Calculated properties

formula, space group, case, theory, remark, result, experiment
MoN3Y, "C2/c, no. 15", -, "HSE06 with spin-orbit coupling where it matters, at 300 K", -, HSE06 electron DOS mass 2.73 m0, -
Au3BaCd2(101) surface, "Pnma, no. 62", -, r2SCAN, -, work function Φ 3.05 eV, -
Cr2TiO5, Cmcm, -, HSE06, -, "highest zone-centre vibrational wavenumber from HSE06, excluding the LO shift 826 cm^-1; IR intensity of the strongest mode (HSE06) 2079 km/mol per formula unit; total IR intensity per unit volume (HSE06) 100.09 km/mol per Å³; HSE06 intensity of the strongest IR band as a share of the total IR intensity 24 %; ν (strongest IR line, HSE06) 474 cm^-1", -
N2WY(221) surface, "P-1, no. 2", -, r2SCAN+rVV10, perhaps lowered by a distortion, surface energy γ 1.53 J m-2, -
IrRbSi, "P4/nmm, no. 129", -, optB86b-vdW, -, magnetization M 0.00 μB/atom, -
Lu2O7V2, "P-1, no. 2", -, r2SCAN+U, -, magnetization M 0.18 μB/atom, "Lu2O7V2 (Fd-3m): net moment = 0.176 μB/atom (at 5 K, by magnetisation measurements, on a polycrystal)"
MoF6, Pnma, -, r2SCAN+rVV10, -, shear modulus G 10 GPa; Young's modulus E 24 GPa, -
Sb3ZnZr2, "P-4m2, no. 115", -, r2SCAN+rVV10, -, calculated band gap Eg 0.00 eV, -
Al3N4Y, "Cm, no. 8", -, r2SCANh, -, electronic dielectric constant 4.81; frequency of the lowest Γ-point optical mode 147 cm^-1; max. Gamma-point phonon frequency (incl. LO/TO splitting) 852 cm^-1, -
Na2ZnO2, P21/c, -, HSE06, -, heat of formation -1.41 eV per atom, Na2ZnO2 (phase not stated): formation enthalpy = -188 kcal/mol (298 K)
Sr5Sn3, I4/mcm, -, PBEsol, -, shear modulus G 19 GPa; Young's modulus E 47 GPa, -
Be2GaTi2, "P4/mbm, no. 127", -, r2SCAN, -, incompressibility 132 GPa, -
chalcopyrite cadmium silicon arsenide, -, "gap: HSE06, wavelength: 589, thickness: 500", "r2SCAN with spin-orbit coupling, by independent particles and with the shift to HSE06's gap", -, spread of the absorption onset energy E_onset between polarisations (with SOC) 0.27 eV; α_SOC(589 nm) 3.96 per μm; solar cell efficiency limit η_max at 500 nm absorber thickness including spin-orbit interaction 25.6 %; independent-particle electronic dielectric constant ε∞ with SOC 10.68, -
Th4GeAs3, Cmmm, -, r2SCAN, -, electrical resistivity at 300 K 18.6 uOhm cm, -
Sc3Ge, Pm-3m, -, r2SCAN, -, "signed spin polarisation of the current (majority +, minority −) 24 %; lowest Drude plasma frequency in any crystal direction 3.33 eV; highest Drude plasma frequency along any direction 3.33 eV; ρλ product 18.5 10⁻¹⁶ Ω m²; minimum ρλ over the transport axes 18.5 10⁻¹⁶ Ω m²; resistivity times electron mean free path along the axis where the product is largest 18.5 10⁻¹⁶ Ω m²", -
AsMgPSn, "Cc, no. 9", -, HSE06, -, calculated Eg^dir 1.65 eV; volumetric mass density 3.94 g/cm^3; decomposition energy (negative if stable) 2 meV atom⁻¹, -
Bi2S2Se, "Pnma, no. 62", -, HSE06, -, calculated Eg^dir 1.94 eV; calculated SOC-corrected band gap 1.36 eV; volumetric mass density 6.64 g/cm^3; decomposition energy (negative if stable) 6 meV atom⁻¹, -
Mg2SnZr, "P4/nmm, no. 129", -, r2SCAN, -, shear modulus G 18 GPa; Young's modulus E 49 GPa, -
Hg2CdZnS4, I-42m, -, r2SCAN+rVV10, -, magnetization M 0.00 μB/atom, -
N3SnY4(10-12) surface, "P6_3/mmc, no. 194", -, r2SCAN, -, surface energy γ 1.45 J m-2, -
COSc4(110) surface, "Imma, no. 74", -, r2SCAN, -, work function Φ 2.92 eV, -
Sc4GeTe3, I4/mmm, -, "Ziman's formula (on r2SCAN's electron-phonon coupling, with PBEsol's spin-orbit correction)", -, r2SCAN phonon-limited temperature coefficient of resistivity α at 300 K with any correction for spin-orbit coupling 0.361 % per K, -
sphalerite zinc telluride, -, -, Boltzmann equation in r2SCAN+rVV10, -, off-diagonal share of the lattice thermal conductivity at 300 K from r2SCAN Boltzmann transport 0.71 %; r2SCAN Boltzmann-transport lattice thermal conductivity anisotropy (highest/lowest direction) at 300 K 1.00; minimum over directions of the lattice thermal conductivity κl at 300 K from r2SCAN Boltzmann transport 20.51 W m⁻¹ K⁻¹; average phonon linewidth-to-frequency ratio at 300 K from the Boltzmann transport equation with r2SCAN 1.07 %; mean κ_lat at T = 300 K obtained by solving the phonon Boltzmann equation with r2SCAN force constants 20.51 W m⁻¹ K⁻¹; direction-averaged lattice thermal conductivity κL for 20 nm grains at 300 K from dispersion-corrected r2SCAN 3.12 W m⁻¹ K⁻¹, "thermal conductivity = 0.18 W/(cm K) (300 K, lattice part)"
Sc3GaO, Pm-3m, -, r2SCAN+rVV10, -, volumetric mass density 4.53 g/cm^3; decomposition energy (negative if stable) -36 meV atom⁻¹; cohesive energy 5.38 eV per atom; density of states at the Fermi energy 0.57 per eV per atom, -